First-principles data

Within rVV10, trigonal VWSe3Te (P3m1, no. 156) (on the lattice of NbWSe3Te) is found to have a near-Fermi-level density of states (DOS, window half-width ≈ 0.2 eV) of 0.182 states/eV per atom, a spin polarisation of the electronic states near the Fermi level of -56.38 % and a maximum site-projected spin moment of 0.895 Bohr magnetons.

trigonal Ba2SrAs2 (P-3m1, no. 164) (+1.5% biaxial strain in the (0001) plane) was studied in DFT (LDA), where its frequency of the lowest Γ-point optical mode (negative values denote imaginary frequencies) equals 71.62 cm-1.

AgBiOSe (P4/nmm) (+1.5% biaxial strain in the (110) plane) was studied in MN12-SX, where its computed Eg (direct) equals 1.272 eV.

Within DFT-r2SCAN, Mg2Zn2S3Te (P3m1) is found to have a computed VBM–CBM gap of 0.67 eV.

CsK3Au2Sb2 (Pm) was studied in MACE-MPA-0 (machine-learned potential), where its atomic volume equals 36.9 A^3/atom.

rhombohedral YScAs2 (R-3m, no. 166) was studied in DFT-HSE06, where its computed VBM–CBM gap equals 0.00 eV.

cubic germanium diphosphide (Pa-3, no. 205) was studied in PET-OMAD-S (machine-learned potential), where its atomic volume equals 17.4 A^3/atom.

Within WC, trigonal In2AlP3 (P-3m1, no. 164) (-1% biaxial strain in the (0001) plane) is found to have a near-Fermi-level density of states (DOS, window half-width ≈ 0.2 eV) of 0.488 states/eV per atom.

Within MACE-MPA-0 (machine-learned potential), tetragonal Ba2Cd2As2O (I4/mmm, no. 139) is found to have a bulk modulus of 46 GPa.

Within DFT-PBEsol, PbCl2-type calcium difluoride is found to have an atomic volume of 12.2 A^3/atom. As measured, CaF2 (Fm-3m) has a volume of 13.59 Å³/atom (diffraction).

Within PBE0, trigonal CaAl2C2 (P-3m1, no. 164) (-1.2% biaxial strain in the (0001) plane) is found to have a computed VBM–CBM gap of 2.28 eV.

Within MACE-MPA-0 (machine-learned potential), trigonal YZrAu2Ge2 (P3m1, no. 156) (remark: without LO-TO splitting) is found to have a top zone-centre optical mode of 197 cm-1.